Simulation summary

Q: What does mBEEF give for the Ca-La-Co-Ga compound CaLaCoGa (F-43m, No. 216) (remark: not the ground state)?
A: The average volume per atom is 25 A^3/atom.

Task: estimate the rev-vdW-DF2 result for KYSeTe (R3m, No. 160).
Answer: average volume per atom 32 A^3/atom

Q: What does optB88-vdW give for the Na-Pd compound NaPd₂ (Fd-3m, No. 227)?
A: The average volume per atom is 18 A^3/atom.

Q: What does GGA-PBEsol give for lanthanum nickel borocarbide (I4/mmm, No. 139)?
A: The average volume per atom is 11 A^3/atom.

Task: estimate the PET-OMAD-S (machine-learned potential) result for Ti₃MgC (titanium magnesium carbide) (Pm-3m, No. 221).
Answer: average volume per atom 15 A^3/atom

Task: estimate the r²SCAN result for the Ta-Co-Rh compound TaCoRh (C2/m, No. 12) ((001)-plane biaxial strain: -1%).
Answer: average volume per atom 14 A^3/atom

Task: estimate the PET-MAD-S 1.6 (machine-learned potential) result for AgLaTiO₄ (silver lanthanum titanium oxide) (P4/nmm, No. 129).
Answer: average volume per atom 14 A^3/atom
Experimentally, it has a volume of 13.31 Å³/atom (diffraction).

Q: What does r²SCAN give for the Ca-Lu-Ru compound CaLu₂Ru (P4/mmm, No. 123)?
A: The average volume per atom is 26 A^3/atom.

Q: What does PET-OMat-S (machine-learned potential) give for IrRuSi₂ (iridium ruthenium silicide) (Pmn2₁, No. 31)?
A: The average volume per atom is 14 A^3/atom.

Task: estimate the LDA result for tungstenite (tungsten(IV) sulfide) (P6₃/mmc, No. 194).
Answer: average volume per atom 17 A^3/atom
Measurements on it find a volume of 17.68 Å³/atom (diffraction).

Task: estimate the SevenNet-l3i5 (machine-learned potential) result for double perovskite Cs₂AgScBr₆.
Answer: average volume per atom 35 A^3/atom

Q: What does r²SCAN give for zinc silicon nitride (R-3m, No. 166) (+0.5% uniaxial deformation along [11-20])?
A: The average volume per atom is 9 A^3/atom.